Calculated properties

Fe$_4$RhGa$_5$ (P4/mmm, no. 123) by GGA-PBEsol => formation energy -0.26 eV per atom
ZnNbVO$_6$ (Cm, no. 8), -1% uniaxial strain parallel to [100] by HSE => calculated band gap 3.98 eV
ZrPd$_2$O$_6$ (P-31m, no. 162) by r²SCAN => formation energy -1.55 eV per atom
B3 magnesium selenide, +2.25% shear deformation between [001] and [110] by HISS+SOC => mean electron effective mass 0.21 electron masses
Nb2MoO8 (Cmm2), on the lattice of V2MoO8 by GGA-PBEsol => mean electron effective mass 0.75 electron masses
NbSn$_2$ (I4/mcm, no. 140) by GGA-PBEsol => density of states within about 0.2 eV of the Fermi level 0.623 states/eV per atom, energy relative to the Fddd structure 37.85 meV/atom
NaGaGeSe$_4$ (I-4, no. 82) by MACE-MPA-0 (machine-learned potential) (remark: without LO-TO splitting) => highest zone-center phonon frequency 252 cm⁻¹
ordered Mg$_{0.25}$Cd$_{0.75}$Se$_{0.75}$Te$_{0.25}$ (P3m1, no. 156) by r²SCAN => formation energy -0.86 eV per atom
SrO$_2$ (strontium peroxide) (I4/mmm, no. 139), -2% uniaxial strain parallel to [100] by r²SCAN => energy relative to the unstrained cell 2.572 meV/atom, uniaxial stress, positive in tension -2.986 GPa
TaRuCoNi (Pmmm, no. 47) by r²SCAN (remark: doubtful) => volume 13.1 Å³ per atom
Fe4Ni2AlGa (P-4m2) by r2SCAN-L => net magnetic moment 1.23 μB per atom
ZnMn2TiO6 (R3) by PET-OMat-S (machine-learned potential) => volume 10.8 Å³ per atom
Cr$_2$W$_5$ (C2/m, no. 12) by r²SCAN => volume 14.7 Å³ per atom
Hf$_6$FeGa$_2$ (P-62m, no. 189), under 8 GPa pressure by r²SCAN => lattice constant a 7.582 Å, lattice constant c 3.242 Å, density 13.03 g/cm³, mean distance to the nearest neighbour 2.683 Å, mean distance from the Fe site to its 6 nearest neighbours 2.500 Å
Ca$_3$Cu$_2$Zn$_2$P$_4$ (P-3m1, no. 164) by vdW-DF2 => volume 20.4 Å³ per atom [experiment: volume 18.71 Å³/atom (diffraction)]
MgSbTe$_2$I (C2/m, no. 12) by PBEsol+D3 (remark: doubtful) => mean electron effective mass 0.26 electron masses
AgCd$_2$AlS$_4$ (I-42m, no. 121) by GGA-PBEsol => volume 22.7 Å³ per atom
YHf$_2$Al$_4$ (I4/mmm, no. 139), biaxial ε$_∥$ = +0.8%, (001) plane by vdW-DF-C09 => density of states within about 0.2 eV of the Fermi level 0.818 states/eV per atom
VPt$_2$Ge (I4/mmm, no. 139) by GGA-PBEsol (remark: not the ground state) => density 14.75 g/cm³, mean distance to the nearest neighbour 2.705 Å, lattice constant a 3.825 Å, lattice constant c 7.904 Å, mean distance from the Pt site to its 12 nearest neighbours 2.735 Å
InPbS$_3$ (C2/m, no. 12) by r2SCAN+D3(BJ) => mean distance from the Pb site to its 4 nearest neighbours 2.514 Å
CaCdC2O6 (R-3) by GGA-PBEsol => lowest optical phonon at the zone centre (negative if imaginary) 95.75 cm⁻¹, mean electronic relative permittivity 3.095, long-wavelength refractive index (mean over directions) 1.759, birefringence (extraordinary less ordinary index) -0.227
NiAl$_2$B$_2$ (P4/mbm, no. 127) by SevenNet-0 (machine-learned potential) => formation energy -0.17 eV per atom
ordered Rb$_{0.5}$K$_{0.5}$CO (Cmcm, no. 63), +3% uniaxial strain parallel to [010] by CHGNet 0.3.0 (machine-learned potential) => energy relative to the unstrained cell 2.697 meV/atom, uniaxial stress, positive in tension 1.439 GPa
Mn4Fe2GaSn (Pmmm) by GGA-PBEsol => formation energy 0.05 eV per atom
FeNi$_8$Cu$_2$ (C2/m, no. 12) by MACE-MPA-0 (machine-learned potential) => volume 11.2 Å³ per atom
ordered Sn$_{0.5}$Ge$_{0.1875}$Si$_{0.3125}$ (Pm, no. 6) by SG4 => density of states within about 0.4 eV of the Fermi level 0.133 states/eV per atom
Ag6Au2In (Immm) by MACE-MPA-0 (machine-learned potential) => volume 18.4 Å³ per atom
Ru3Si2B2 (Cmmm) by r²SCAN => volume 10.9 Å³ per atom
MnWB (P4/mbm, no. 127) by HISS (remark: doubtful; without LO-TO splitting) => highest zone-center phonon frequency 640 cm⁻¹
BaRh3Sn2 (P6/mmm) by r2SCAN+SOC => formation energy -0.58 eV per atom
InAlGe$_2$O$_7$ (C2/m, no. 12) by GGA-PBEsol => density 5.207 g/cm³, mean distance to the nearest neighbour 1.801 Å, lattice constant a 10.47 Å, lattice constant b 8.403 Å, lattice constant c 6.385 Å, β of the conventional cell 115.0 °
Zr$_6$AgSn (Pm-3, no. 200) by AM05 => volume 21.1 Å³ per atom